Calculated properties

Calculations on tetragonal NaPb2LaTi4O12 (P-42m) with DFT-r2SCAN yield a hole mass (harmonic mean over directions) of 1.165 m_e.
Calculations on Ti3VO8 (Immm) (+1% uniaxial strain along [010], other dimensions held) with DFT-PBE yield a largest spin moment on one atom of 0.881 μB, an energy relative to the unstrained cell of 1.239 meV/atom and a uniaxial stress, positive in tension of 4.163 GPa.
With rev-vdW-DF2, we obtain for orthorhombic Sn2SSe (Pmn2_1) (-1% strain applied along the [001] axis) a volume of 25.9 Å³/atom.
With WC, we obtain for cubic Ni3Zn (Pm-3m) a computed band gap of 0.00 eV.
With SevenNet-l3i5 (machine-learned potential), we obtain for rutile GeO2 (P42/mnm) (at 2.5 GPa) a volume of 9.6 Å³/atom. Experiment gives GeO2 (P42/mnm) at ambient pressure a volume of 9.21 Å³/atom (diffraction).
With DFT-PBEsol, we obtain for a 2D form of lead(II) oxide (PbO) (εyy = +6%, other strain components zero, y in-plane and ⊥ shortest lattice vector) an ionization potential of 4.54 eV.
Calculations on WMoTe4 (P-6m2) with PBE+SOC yield a hole mass (harmonic mean over directions) of 0.396 m_e.
Calculations on rock-salt InN (Fm-3m) with DFT-HSE06 yield a computed band gap of 0.94 eV. When InN (phase not stated) is measured, the band gap is 0.7 eV (approximate, revised value).